{"compound": "V10CuAu", "space_group": "C2/m", "system": "+3% shear strain between [010] and [100]", "method": "HSE06", "density of states within about 0.4 eV of the Fermi energy [states/eV per atom]": 0.664, "strain-induced change in total energy [meV per atom]": 2.414, "stress in shear [GPa]": 1.971}
{"compound": "Ti3Al", "space_group": "P63/mmc", "system": "+1.8% shear strain between [1-100] and [0001]", "method": "HSE06", "calculated band gap E_g [eV]": 0.00, "observed": "unstrained Ti3Al (P63/mmc): band gap 0 eV (metallic, no gap)"}
{"compound": "In3Ga5Sb5As3", "space_group": "Pmm2", "system": "+0.5% (100) biaxial strain", "method": "GGA-PBEsol", "mean atomic volume [A^3/atom]": 28.7}
{"compound": "Sr2Pd3CdBi4", "space_group": "P-4m2", "method": "MS-B86bl", "remark": "doubtful", "density of states within about 0.2 eV of the Fermi energy [states/eV per atom]": 0.313}
{"compound": "MnNi4", "space_group": "I4/m", "method": "LDA", "remark": "doubtful", "Hill shear modulus [GPa]": 118.6, "E_VRH [GPa]": 305.1, "elastic tensor component C11 [GPa]": 363.6, "elastic tensor component C12 [GPa]": 150.5, "elastic tensor component C13 [GPa]": 193.5, "elastic tensor component C33 [GPa]": 340.9, "observed": "MnNi4 (alloy, Fm-3m): Young's modulus 191 GPa (nanoindentation)"}
{"compound": "ilmenite-type CuVO3", "space_group": "R-3", "system": "+3% uniaxial strain along [0001]", "method": "GGA-PBEsol", "mean atomic volume [A^3/atom]": 9.9}
{"compound": "Sr4InSi3", "space_group": "Pmm2", "method": "MACE-MPA-0 (machine-learned potential)", "remark": "without LO-TO splitting", "top zone-centre optical mode [cm-1]": 273}
{"compound": "Sc4SnSiS2", "space_group": "I-4m2", "method": "r²SCAN", "remark": "without LO-TO splitting", "top zone-centre optical mode [cm-1]": 316}
{"compound": "Co2Pt3", "space_group": "R-3m", "method": "PBEsol+DMFT", "largest lasting magnetic moment of any d shell in the paramagnetic regime [μ_B]": 1.277, "maximum instantaneous local moment of a d shell [μ_B]": 1.801, "quasiparticle mass enhancement factor m*/m_b": 2.533}
{"compound": "In4AlN2Sb3", "space_group": "Imm2", "method": "GGA-PBEsol", "remark": "without LO-TO splitting", "top zone-centre optical mode [cm-1]": 612}
{"compound": "Ba2MgSeO6", "space_group": "Fm-3m", "system": "+1.2% (001) biaxial strain", "method": "LDA", "strain-induced change in total energy [meV per atom]": 2.221, "average in-plane stress (tensile positive) [GPa]": 2.546}
{"compound": "Rb2WClI2Br3", "space_group": "Fmm2", "system": "under uniaxial strain of +1% in the [100] direction", "method": "optB86b-vdW", "density of states within about 0.2 eV of the Fermi energy [states/eV per atom]": 1.223}